First-principles data

Formula & Symmetry & Case & Method & Remark & Result & experimental value \\
\hline
Ti$_{3}$TaSi$_{4}$ & Cmc2$_{1}$ & - & DFT (PBEsol) & - & average DOS within approximately ±0.4 eV of the Fermi level 0.470 states/eV per atom; ΔE$_{mix}$ vs. Pnma TiSi and Pnma TaSi -18.88 meV atom⁻¹ & - \\
Zr$_{3}$Ca$_{2}$O$_{8}$ & C2/m & (100) slab, slab thickness = 15.7 Å & SG4 & - & calculated direct gap E$_{g}$,dir 3.625 eV & - \\
wurtzite-derived Mg$_{2}$PN$_{3}$ & - & Au$_{\mathrm{P}}$, 25% Au-doped & DFT (PBEsol) & - & calculated max. energy gap near E$_{F}$ 2.031 eV; calculated highest occupied to lowest unoccupied eigenvalue gap 0.081 eV & undoped Mg2PN3 (Cmc21): band gap 5.0 eV (powder, diffuse reflectance) \\
Co6Ni7Cu & P3m1 & - & OFR2 & - & average DOS within approximately ±0.4 eV of the Fermi level 1.046 states/eV per atom; spin polarization around the Fermi energy -66.11 %; maximum local spin moment 1.769 μB & - \\
Pt$_{4}$BaSi$_{4}$ & I4/m & (100) slab, slab thickness = 8.4 Å & r2SCAN meta-GGA & - & E$_{vac}$ − E$_{F}$ 4.16 eV & - \\
Bi$_{2}$Ca$_{2}$O$_{7}$ & Imma & Ti$_{\mathrm{Bi}}$ (site 2 of 2), on 1 of 8 sublattice sites & DFT (PBEsol) & - & net spin magnetization integrated over the cell 1 μB; maximum local spin moment 0.128 μB & - \\
BiInMg$_{2}$ & Pmmn & (100) slab, slab thickness = 10.6 Å & HSE06 hybrid DFT & doubtful: the cells may differ in a second way, such as a distortion that only some of them made, so their differences needn't come from the stated change & average DOS within approximately ±0.2 eV of the Fermi level 0.366 states/eV per atom & - \\
ordered Cd$_{0.2}$Hg$_{0.8}$S$_{0.4}$Se$_{0.6}$ & I$\bar{4}$m2 & - & DFT-LDA & doubtful: it includes the strain energy of another functional's geometry & formation energy from the elements -0.28 eV atom⁻¹ & - \\
ZnCdHg6S4Te2Se2 & Cm & - & Stillinger-Weber (force field) & - & bulk modulus 58 GPa & - \\
La$_{4}$NP$_{2}$Bi & Cmcm & neutral Va$_{\mathrm{La}}$ (next to 2 N), 32-atom supercell & r2SCAN meta-GGA & - & average DOS within approximately ±0.4 eV of the Fermi level 0.196 states/eV per atom & - \\
MoNb$_{2}$ZrS$_{8}$ & P3m1 & neutral Mo$_{\mathrm{Nb}}$ (site 2 of 2), 36-atom supercell & DFT-LDA & doubtful & net spin magnetization integrated over the cell 0.001 μB & - \\
Sr3Ca4 & I4/mmm & (001) surface, 15.1 Å film & r2SCAN meta-GGA & - & average nearest-neighbour interatomic distance 3.920 Å; z$_{max}$ − z$_{min}$ of the slab's atomic positions 13.26 Å; shortest interatomic distance 3.830 Å & - \\
Al$_{2}$Co$_{2}$RhIrTi$_{2}$ & P$\bar{4}$m2 & Nb$_{\mathrm{Ti}}$, on 1 of 8 sublattice sites & r2SCAN+rVV10 & - & average DOS within approximately ±0.4 eV of the Fermi level 0.319 states/eV per atom; spin polarization around the Fermi energy 96.54 %; net spin magnetization integrated over the cell 9 μB; maximum local spin moment 1.355 μB & - \\
silver indium selenide & R$\bar{3}$m & Bi$_{\mathrm{Se}}$, on 1 of 26 sublattice sites & DFT (PBEsol) & - & substitution energy E$_{sub}$ 1.34 eV & - \\
MnZnSiO$_{5}$ & P$\bar{1}$ & Ta$_{\mathrm{Mn}}$ (site 1 of 2), on 1 of 4 sublattice sites & DFT (PBEsol) & not the ground state & calculated max. energy gap near E$_{F}$ 0.837 eV; calculated highest occupied to lowest unoccupied eigenvalue gap 0.000 eV & - \\
PdRb$_{2}$P$_{2}$ & Cmcm & neutral P$_{\mathrm{Pd}}$, 30-atom supercell & RS-DDH & doubtful & calculated max. energy gap near E$_{F}$ 0.797 eV & - \\
Cu$_{4}$Co$_{3}$ & I4mm & - & r2SCAN meta-GGA & - & volume per atom 11.3 Å^3/atom & - \\
Bi$_{2}$GaHf$_{6}$ & P$\bar{6}$2m & - & r2SCAN meta-GGA & - & cell parameter a 7.594 Å; c-axis length 3.954 Å & - \\
AlInBP$_{3}$ & Pmn2$_{1}$ & (110) slab, slab thickness = 10.5 Å & HISS & - & calculated direct gap E$_{g}$,dir 1.395 eV & - \\
BaScB2O6 & R-3 & neutral Ba vacancy, 40-atom cell, from the pure elements & DFT (PBEsol) & - & defect formation enthalpy ΔH$_{f}$ 10.36 eV & - \\
Sn$_{2}$Al$_{2}$Ba$_{3}$ & - & (100)-oriented film, ca. 11 Å thick, outermost aluminum exchanged for indium & rev-vdW-DF2 & - & E$_{vac}$ − E$_{F}$ 3.44 eV & - \\
Rb2KCu3As2 & R-3m & neutral K-on-Rb antisite, 32-atom cell, from the pure elements & PET-MAD-S 1.6 (machine-learned potential) & - & defect formation enthalpy ΔH$_{f}$ -0.16 eV & - \\
Y$_{4}$N$_{2}$STe$_{2}$ & C2/m & - & DFT (PBEsol) & - & formation energy from the elements -1.77 eV atom⁻¹ & - \\
AlRh$_{2}$Nb & P4/mmm & (110) slab, slab thickness = 8.1 Å & HSE06 hybrid DFT & doubtful: it includes the strain energy of another functional's geometry & surface energy γ 2.54 J/m2 & - \\